Computed values

Mg₃TiNi₂ intermetallic in Fd-3m by r²SCAN (remark: metallic, and in good metals electrons carry most of the heat) -> κe (Wiedemann–Franz, 300 K) 25 W m-1 K-1, ratio of bulk to shear moduli (K/G) 1.62, speed of longitudinal sound waves 6.20 km/s, shear wave velocity 3.61 km/s, mean sound velocity vm 4.00 km/s, Debye temperature θD 472 K, minimum phonon thermal conductivity 1.2 W m-1 K-1
Hg₂ZnF₈ (mercury zinc fluoride) in P-1 by r2SCAN+rVV10 -> average QTAIM atomic volume of Hg 15.4 Å³, average QTAIM atomic volume of Zn 8.2 Å³, average QTAIM atomic volume of F 13.2 Å³
Li3Sc2TiS6 in C2/m by HSE06 -> calculated minimum vertical gap between the valence and conduction bands 1.71 eV
Mg₄Ga₂Al intermetallic in P-1 by r²SCAN -> bare plasma frequency ωpl 5.77 eV, Fermi-surface rms average of vF 8.52 ×10⁵ m/s, product of resistivity and mean free path 13.6 ×10⁻¹⁶ Ω m², lowest Drude plasma frequency 4.65 eV, highest plasma frequency ωp in any direction 6.50 eV, ρ × λ (best axis) 11.2 ×10⁻¹⁶ Ω m²
NaHF₂ in I4/mcm by r²SCAN -> elastic stiffness constant C11 97.3 GPa, elastic stiffness constant C12 47.6 GPa, elastic stiffness constant C13 13.9 GPa, elastic stiffness constant C33 74.0 GPa, elastic stiffness constant C44 14.3 GPa, elastic stiffness constant C66 51.5 GPa
Ga₆Al intermetallic in P4/nbm by r²SCAN -> formation enthalpy 0.15 eV/atom
CsPbHoCl6 in P312 by r2SCAN+rVV10 -> number of electrons in occupied 5p states per Cs atom 6.0, VBM-referenced center of mass of the occupied Cs 5p partial DOS -6.17 eV, number of electrons in occupied 6s states per Pb atom 2.0, VBM-referenced center of mass of the occupied Pb 6s partial DOS -5.52 eV, number of electrons in occupied 6p states per Pb atom 1.2, number of electrons in occupied 5d states per Ho atom 1.7
Pb₂ZrTiO₆ (lead zirconium titanium oxide) in R3 by HSE06 -> calculated minimum vertical gap between the valence and conduction bands 3.91 eV, bandgap calculated with spin–orbit coupling (SOC) 3.67 eV, calculated SOC-corrected minimum direct gap 3.67 eV
Ba₂Pt₆InAs (barium platinum indium arsenide) in R-3m by r²SCAN -> imaginary part of the dielectric constant due to interband transitions at 0.5 eV 57, imaginary part of the dielectric constant due to interband transitions at 0.75 eV 32, imaginary part of the dielectric constant due to interband transitions at 1 eV 20, imaginary part of the dielectric constant due to interband transitions at 1.25 eV 17, imaginary part of the dielectric constant due to interband transitions at 1.5 eV 17, imaginary part of the dielectric constant due to interband transitions at 2 eV 16
ilmenite-type MnNiO₃ in R-3 by HSE06 -> calculated electronic band gap 3.22 eV [measured: MnNiO3 (rhombohedral, R-3): band gap = 2.2 eV (nanostructure, UV-visible absorption)]
C₉H₉NO₃ in P-1 by r2SCAN+rVV10 -> average QTAIM atomic volume of C 10.1 Å³, average QTAIM atomic volume of H 6.1 Å³, average QTAIM atomic volume of O 15.7 Å³, average QTAIM atomic volume of N 7.3 Å³
PrPdZn in P-62m by r²SCAN -> modulus of rigidity (G) 27.3 GPa, Young's modulus of elasticity 74.1 GPa, Poisson ratio 0.35, D_calc 8.15 g/cm³, K 84.6 GPa, universal elastic anisotropy (AU) 0.25
HfTiFe₂ intermetallic in P4/mmm by r²SCAN -> size of the Ti NMR quadrupolar coupling CQ 0.616 MHz, highest-frequency Ti NQR line 0.132 MHz, electric field gradient Vzz at Fe -0.04 ×10²¹ V/m²
Hf₂BSb in P6₃/mmc by r²SCAN -> formation enthalpy -0.71 eV/atom
GaCuGe₁₃Si₁₇ in Pm by r²SCAN -> number of electrons in occupied 3d states per Cu atom 9.7, centroid of the occupied Cu 3d PDOS (EF = 0) -3.48 eV, number of electrons in occupied 4s states per Ga atom 1.2, centroid of the occupied Ga 4s PDOS (EF = 0) -6.51 eV, number of electrons in occupied 4p states per Ga atom 1.9, centroid of the occupied Ga 4p PDOS (EF = 0) -3.47 eV
BPS₄ in P222 by r2SCAN+rVV10 -> a-axis hole mass mh,a 1.3 m_0, hole mass along the b-axis 1.4 m_0, hole mass parallel to the c-axis 4.4 m_0
LiScTl₂ intermetallic in P4/mmm by r²SCAN -> real permittivity ε′ at 633 nm -7.7, dielectric loss factor ε″ at 633 nm wavelength 26
TeO2 in P-1 by r²SCAN -> average Bader charge of Te 2.44 e, average Bader charge of O -1.22 e
ScHCl in R-3m by r2SCAN+rVV10 -> imaginary part of the dielectric constant due to interband transitions at 0.5 eV 9.3, imaginary part of the dielectric constant due to interband transitions at 0.75 eV 6.9, imaginary part of the dielectric constant due to interband transitions at 1 eV 6.0, imaginary part of the dielectric constant due to interband transitions at 1.25 eV 5.8, imaginary part of the dielectric constant due to interband transitions at 1.5 eV 6.6, imaginary part of the dielectric constant due to interband transitions at 2 eV 8.3
PtLa₆As₂S₃ in C2/m by r2SCAN+rVV10 -> nearest-neighbour bond length d(La–S) 2.97 Å, nearest-neighbour bond length d(La–Pt) 2.99 Å, nearest-neighbour bond length d(La–As) 3.01 Å
Pt₄GaSb (platinum gallium antimonide) in P4/mmm by r²SCAN -> number of electrons in occupied 5d states per Pt atom 9.0, centroid of the occupied Pt 5d PDOS (EF = 0) -3.35 eV, number of electrons in occupied 4s states per Ga atom 1.2, centroid of the occupied Ga 4s PDOS (EF = 0) -7.68 eV, number of electrons in occupied 4p states per Ga atom 2.3, centroid of the occupied Ga 4p PDOS (EF = 0) -4.30 eV
TbBr₃ (terbium bromide) in P6₃/mmc by r2SCAN+rVV10 -> n-type DOS effective mass 0.89 m_0, conduction band effective density of states Nc at 300 K 2.1e+19 per cm³, energy offset of the second conduction band from the first 0.34 eV, hole eff. mass 1.3 m_0, hole density-of-states effective mass 2.0 m_0, effective density of states in the valence band at 300 K 7.2e+19 per cm³
Li₂CrCO₇P in P2₁ by r2SCAN+U shifted to the HSE06 gap -> static refractive index n(0) 1.67, ε_inf 2.78, refractive index n (λ = 589 nm) 1.69, double refraction at long wavelengths 0.123, 589 nm birefringence 0.130, Abbe coefficient 49
Ra₂MgP₂ (radium magnesium phosphide) in Cmc2₁ by r2SCAN+rVV10 -> n-type DOS effective mass 0.22 m_0, conduction band effective density of states Nc at 300 K 2.5e+18 per cm³, energy offset of the second conduction band from the first 0.49 eV, hole eff. mass 0.75 m_0, hole density-of-states effective mass 0.86 m_0, effective density of states in the valence band at 300 K 2e+19 per cm³
LaGaOS2 in Pbcm by r²SCAN -> size of the Ga NMR quadrupolar coupling CQ 19.7 MHz, highest-frequency Ga NQR line 11.4 MHz, electric field gradient Vzz at O 5.56 ×10²¹ V/m², EFG asymmetry parameter η at the O site 0.49, size of the O NMR quadrupolar coupling CQ 3.44 MHz, highest-frequency O NQR line 0.990 MHz
Zr₄Al₃C₆ (zirconium aluminum carbide) in P6₃/mmc by r²SCAN -> DOS(EF) 0.071 per eV per atom
CoRuAl₂ intermetallic in P4/mmm by r²SCAN -> formation enthalpy -0.61 eV/atom
Sr₃MgGa₂ intermetallic in P4/mmm by r²SCAN -> DOS(EF) 0.63 per eV per atom
Cu₂AuAl intermetallic in I4/mmm by r²SCAN -> hyperbolic bandwidth 0.00 eV, absorptive part ε2 of the interband dielectric function averaged from 800 to 2500 nm 26
TeSe₂ in P2₁ by r2SCAN+rVV10 -> average Bader charge of Te 0.41 e, average Bader charge of Se -0.20 e
TlH₂F₃ in C2/c by r²SCAN -> average electron effective mass 0.79 m_0
C8H10N2O4 in P-1 by r2SCAN+rVV10 -> formation enthalpy -0.42 eV/atom